Simulation summary

AuS₂At (space group C2/m)
functional: r2SCAN+D4
net magnetic moment μ: 0.00 μB/atom

IrCdLa₂O₆ (space group P2₁/c)
functional: DFT (PBE)
max. atomic moment: 0.44 Bohr magnetons
μ0M: 0.08 T
spin polarization ratio at the Fermi energy (absolute value): 96 %
min(E_non-FM) − EFM: 15 meV per magnetic atom

cubic spinel V₂CoO₄
functional: DFT (r2SCAN)
mass per unit volume: 5.14 g cm⁻³
E_compound − E_competing phases: 14 meV atom⁻¹
cohesion energy: 5.89 eV per atom
density of states at the Fermi energy: 0.57 per eV per atom
observed: density = 4950 kg/m³, or 4.95 g/cm³

ScCuBaTe₃ (space group Cmcm)
functional: HSEsol
V/N: 28.4 Å3/atom

BeLiSb (space group P6₃mc)
functional: r2SCAN+rVV10
mass per unit volume: 4.54 g cm⁻³
E_compound − E_competing phases: 14 meV atom⁻¹
cohesion energy: 3.09 eV per atom

Ni3Sn-type InTi₃
functional: DFT (r2SCAN)
incompressibility: 116 GPa

Ag2BaS2 (space group P-3m1)
functional: DFT (r2SCAN)
mass per unit volume: 5.75 g cm⁻³
E_compound − E_competing phases: 19 meV atom⁻¹
cohesion energy: 3.79 eV per atom

HfSi (space group Pm-3m)
functional: DFT (PBE)
net magnetic moment μ: 0.00 μB/atom

Sn₃CuCo₅Zr₃ (space group P3m1)
functional: DFT (r2SCAN)
mass per unit volume: 8.78 g cm⁻³
E_compound − E_competing phases: 33 meV atom⁻¹
cohesion energy: 4.88 eV per atom
density of states at the Fermi energy: 0.22 per eV per atom

ScNbO4 (space group P21/c)
functional: DFT (r2SCAN)
net magnetic moment μ: 0.00 μB/atom

MnKF₄ (space group P2₁/c)
functional: DFT (PBEsol)
calculated direct band gap: 1.46 eV

Co₂NiS₄ (space group Imma)
functional: DFT (PBEsol)
net magnetic moment μ: 0.00 μB/atom

VRh₂Ge (space group I4/mmm)
functional: DFT (r2SCAN)
formation energy from the elements: -0.54 eV per atom

baddeleyite TiO₂
functional: DFT (r2SCAN)
mass per unit volume: 4.57 g cm⁻³
E_compound − E_competing phases: 41 meV atom⁻¹
cohesion energy: 6.74 eV per atom
observed: density = 4.72 g/cm³ (akaogiite); TiO2 (phase not stated): cohesive energy = 6.47 eV per atom

VRuO₂F₆ (space group P2₁), transition: Néel
functional: r2SCAN+U fit to orders, mean field
mean-field Néel temperature T_N from energy mapping: 889 K

Ta₃AlO₈ (space group Cmmm)
functional: DFT (r2SCAN)
shear modulus: 129 GPa
Young's modulus (Y): 334 GPa

LuNaRb₂F₆ (space group Fm-3m)
functional: r2SCAN+rVV10
formation energy from the elements: -3.62 eV per atom

LiFeIn2O5 (space group P3m1)
functional: r2SCAN+U
V/N: 11.5 Å3/atom

Fe₅TiSi₄ (space group Immm)
functional: DFT (PBE)
mass per unit volume: 6.70 g cm⁻³
E_compound − E_competing phases: 5 meV atom⁻¹
cohesion energy: 5.39 eV per atom
density of states at the Fermi energy: 0.16 per eV per atom

Ti₄ScC₄N (space group I4/mmm)
functional: DFT (r2SCAN)
net magnetic moment μ: 0.00 μB/atom

Al₃Zr₄ (space group P6/mmm)
functional: DFT (r2SCAN)
mass per unit volume: 5.36 g cm⁻³
cohesion energy: 5.30 eV per atom
density of states at the Fermi energy: 0.466 per eV per atom
observed: density = 5.3 g/cm³ (theoretical density)

ZrMgF₆ (space group Fm-3m)
functional: the Bethe-Salpeter equation (on r2SCAN's bands)
Bethe-Salpeter binding energy Eb of the first singlet exciton: 3.702 eV
energy difference ΔE between the first non-dark singlet state and the lowest singlet state: 828 meV
E(S1) − E(T1): 317.1 meV

LaTc3Si2 (space group P6/mmm)
functional: DFT (r2SCAN)
max. atomic moment: 0.60 Bohr magnetons
μ0M: 0.22 T
spin polarization ratio at the Fermi energy (absolute value): 7 %
min(E_non-FM) − EFM: 3.7 meV per magnetic atom

Ga₃Ti₂ (space group P4/m)
functional: DFT (r2SCAN)
V/N: 15.5 Å3/atom
observed: volume = 15.84 Å³/atom (diffraction)

ordered RbHg₀.₅Zn₀.₅F₃ (space group Fm-3m)
functional: hybrid DFT (HSE06)
calculated direct band gap: 3.75 eV

AuBa₂Cl₂F₃ (space group Cmme)
functional: DFT (r2SCAN)
mass per unit volume: 5.33 g cm⁻³
E_compound − E_competing phases: 31 meV atom⁻¹
cohesion energy: 4.57 eV per atom

Be₉Cu₈Zr₂ (space group R-3m)
functional: DFT (r2SCAN)
formation energy from the elements: -0.20 eV per atom

ordered Cs₀.₅Rb₀.₂₅Na₀.₂₅O (space group C2)
functional: hybrid DFT (HSE06)
calculated direct band gap: 3.46 eV

MnPt₂C₄N₄ (space group P-1)
functional: DFT (PBEsol)
net magnetic moment μ: 0.00 μB/atom

Eu₂PbI₆ (space group P4₂/m)
functional: DFT (r2SCAN)
net magnetic moment μ: 1.56 μB/atom

MgPt(CN)2 (space group C2/c)
functional: DFT (PBEsol)
net magnetic moment μ: 0.00 μB/atom

TiCs₂F₆ (space group P-3m1)
functional: r2SCAN+rVV10
mass per unit volume: 4.44 g cm⁻³
E_compound − E_competing phases: -54 meV atom⁻¹
cohesion energy: 4.91 eV per atom
observed: density = 4.1 g/cm³